Calculated properties

optB86b-vdW predicts that Co (space group Im-3m) (remark: doubtful: the cell is unstable against strain in DFT) has an elastic constant C11 of 190.2 GPa, an elastic constant C12 of 243.0 GPa and an elastic constant C44 of 144.9 GPa.

PBEsol gives PbSn₄S₅ (space group I4/mmm) an atomic volume of 24 Å3/atom.

r2SCAN+rVV10 gives L12 yttrium trialuminide an E_f of -0.5 eV atom⁻¹. In the lab, YAl3 (P63/mmc) shows a formation enthalpy of -0.4809 eV/atom (Calvet calorimetry).

r2SCAN gives 4H-carbon an elastic constant C33 of 1296 GPa, an elastic constant C44 of 503.8 GPa, a νH of 0.066, a Vickers hardness predicted by an empirical model of 83.26 GPa, a longitudinal wave velocity of the polycrystalline aggregate of 18.35 km/s and a polycrystalline shear wave velocity of 12.51 km/s. Experimentally, C (cubic, Fd-3m) has a longitudinal speed of sound of 18.108 km/s (298 K, quasi-isotropic). Experimentally, C (diamond, Fd-3m) has a Poisson's ratio of 0.07 (CVD), a Knoop hardness of 7000 kgf/mm² (298 K) and a transverse speed of sound of 12.8 km/s.

PBEsol gives Hf₂ZrTiO₈ (space group Cm) (+1.5% uniaxial strain along [001]) a harmonic mean of the directional hole effective masses of 2.646 m_0, an energy relative to the unstrained structure of 2.267 meV atom⁻¹ and an axial stress under uniaxial loading (tensile positive) of 3.832 GPa.

TPSS predicts that MoRu (space group P-6m2) (-0.8% biaxial strain in the (0001) plane) has a D(E) averaged from about 0.2 eV below to about 0.2 eV above EF of 0.843 states/eV per atom and an average Fermi velocity of 5.387 10⁵ m/s.

LDA gives MgHgS₂ (space group R3m) (-2.4% biaxial strain in the (0001) plane) an atomic volume of 23 Å3/atom.

WC predicts that Nb2TiVSe8 (space group C2/m) has a net spin moment of 0.2 μB/atom.

PBEsol predicts that Ga₅P₄As (space group R3m) has an incompressibility of 82 GPa.

r2SCAN gives alpha-quartz silicon dioxide (space group P3₂21) (-0.5% biaxial strain in the (0001) plane) (remark: doubtful) a harmonic mean of the directional hole effective masses of 3.282 m_0.

BLYP gives PtPdSi (space group F-43m) (+3% biaxial strain in the (001) plane) an atomic volume of 17 Å3/atom.

vdW-DF-C09 predicts that Co₇Cu (space group C2/m) (+1% uniaxial strain along [001], other dimensions held) has a D(E) averaged from about 0.2 eV below to about 0.2 eV above EF of 1.114 states/eV per atom, a near-EF spin polarization of -71.79 % and a largest on-site spin moment of 1.602 μB.

PBEsol gives CoAg (space group P-6m2) (-3.6% uniaxial strain along [1-100]) a unit-cell edge length a of 2.613 angstrom, a cell length c of 4.487 angstrom, a density ρ of 10.14 g/cc, a mean nearest-neighbour (NN) spacing of 2.613 angstrom, a shortest bond length from Ag to its first coordination sphere of 2.613 angstrom and a first-shell Ag bond distance (max.) of 2.738 angstrom.

PBE+D3(BJ) predicts that trigonal elemental selenium (space group P3₂21) (+1.6% uniaxial strain along [11-20], other dimensions held) has an energy relative to the unstrained structure of 0.553 meV atom⁻¹ and an axial stress under uniaxial loading (tensile positive) of 0.518 GPa.

MACE-MPA-0 (machine-learned potential) gives IrCoNi₂Si₄ (space group Pm) an atomic volume of 13 Å3/atom.

SevenNet-0 (machine-learned potential) predicts that NiAs-type MoN (space group P63/mmc) (+3% biaxial strain in the (0001) plane) has an atomic volume of 11 Å3/atom. Experiment gives unstrained MoN (P63mc) a volume of 10.01 Å³/atom (diffraction).

r2SCAN predicts that W₂SeTe₃ (space group P-3m1) (remark: doubtful: it includes the strain energy of another functional's geometry) has an E_f of -0.2 eV atom⁻¹.

rVV10 predicts that Ga₂Ge₂Te₅ (space group P-3m1) has an atomic volume of 29 Å3/atom.

PBE gives CdZnO2 (space group R3m) a lowest Γ-point phonon frequency excluding acoustic modes (imaginary reported as negative) of 62.81 cm-1.

PBEsol gives rock salt lithium chloride (-2% biaxial strain in the (110) plane) an atomic volume of 16 Å3/atom. Experiment gives unstrained LiCl (Fm-3m) a volume of 17.00 Å³/atom (diffraction).

SevenNet-l3i5 (machine-learned potential) gives RuNi (space group P4/mmm) an atomic volume of 12 Å3/atom.

HSE06@PBE gives Cd2MgS3 (space group P3m1) (+2.4% biaxial strain in the (0001) plane) a theoretical direct gap Eg,dir of 2.453 eV.

PBEsol gives MgPb2Se2Te (space group Imm2) a theoretical direct gap Eg,dir of 0.804 eV.

PBE gives Ti3NbN4 (space group P4/mmm) a unit-cell edge length a of 3.041 angstrom, a cell length c of 8.593 angstrom, a density ρ of 6.114 g/cc, a mean nearest-neighbour (NN) spacing of 2.116 angstrom, a shortest bond length from N to its first coordination sphere of 2.105 angstrom and a first-shell N bond distance (max.) of 2.192 angstrom.

PBE gives a sheet of Hf3S5Te (+3% biaxial strain in its plane) an avg. in-plane σ2D (tension > 0) of 2.301 N/m.

PBE gives scandium orthoniobate (space group P-4m2) (remark: doubtful) a me* of 0.62 m_0.

LDA predicts that magnesium silicon nitride (space group P3m1) (+0.5% biaxial strain in the (0001) plane) has a theoretical direct gap Eg,dir of 1.360 eV. When MgSiN2 (Pna21) is measured, the smallest direct gap is 6.35 eV (film, optical transmittance).

PBEsol predicts that InGa₂P₃ (space group I-4m2) has an atomic volume of 22 Å3/atom.

PET-MAD-S 1.6 (machine-learned potential) predicts that Li₂Pt₅Zn₅ (space group Cmm2) has a lowest Γ-point phonon frequency excluding acoustic modes (imaginary reported as negative) of 37.40 cm-1.

PBE gives InAlO₃ (space group R3m) (-0.75% biaxial strain in the (10-10) plane) an atomic volume of 11 Å3/atom.

PBE gives SrFeO2 (space group P4/mmm) (+1.6% biaxial strain in the (001) plane) a D(E) averaged from about 0.2 eV below to about 0.2 eV above EF of 0.485 states/eV per atom, an average Fermi velocity of 3.321 10⁵ m/s, a near-EF spin polarization of -67.57 % and a largest on-site spin moment of 2.835 μB. In the lab, SrFeO2 (P4/mmm) shows an ordered moment of 3.6 μB (for Fe, at 10 K, by neutron diffraction, on a powder).

GW (G0W0 from PBE) predicts that zinc-blende ZnSe (space group F-43m) has a theoretical E_gap of 2.1 eV. As measured, ZnSe (F-43m) has a band gap of 2.67 eV (300 K, direct).